Simulation summary

We ran PET-OMat-S (machine-learned potential) on indium monobromide (Cmcm, orthorhombic) and found that its volume is 34.1 Å³ per atom. In experiments on it, the volume is 32.67 Å³/atom (diffraction). We ran PBE+D3(BJ) on rock-salt CaSe (Fm-3m) and found that its volume is 25.3 Å³ per atom.